vacancy-ordered double perovskite Cs2WCl6; PBE; density of states within about 0.2 eV of the Fermi energy: 1.471 states/eV per atom; shear modulus (VRH average): 4.66 GPa; aggregate Young's modulus Y (VRH): 11.97 GPa; elastic stiffness c11: 14.13 GPa; elastic stiffness c12: 6.83 GPa; elastic stiffness c44: 5.49 GPa
cadmium mercury zinc sulfide CdHgZn2S4 in P3m1, 20% unlike-species pairs, P3m1 ordering; SevenNet-l3i5 (machine-learned potential); mean atomic volume: 23.4 A^3/atom
Se in P3_121, -0.75% (0001) biaxial strain; PET-OMAD-S+D3(BJ) (machine-learned potential); mean atomic volume: 22.2 A^3/atom; vs measured: unstrained Se (P3121): volume = 27.26 Å³/atom (diffraction)
lanthanum iron aluminum oxide La2FeAlO6 in P4/mmm, under an applied pressure of 10 GPa; PBE; magnetic moment per atom: 0.25 Bohr magnetons per atom
gallium arsenide GaAs; LDA; mh* (harmonic average over directions): 0.064 mₑ; vs measured: hole mass = 0.5 m_e (zinc blende)
α-GaPO4 in P3121, -2.4% biaxial strain in the (0001) plane; SevenNet-0 (machine-learned potential); strain energy: 3.310 meV/atom; average of the two in-plane principal stresses (tension taken as positive): -1.685 GPa
anatase-type ZrO2; PET-MAD-S 1.6 (machine-learned potential); mean atomic volume: 14.4 A^3/atom; vs measured: ZrO2 (P21/c): volume = 11.88 Å³/atom (diffraction)
magnesium lead sulfide MgPbS2 in Pmmn; vdW-DF-cx (remark: doubtful: it includes the strain energy of another functional's geometry); formation enthalpy: -1.07 eV per atom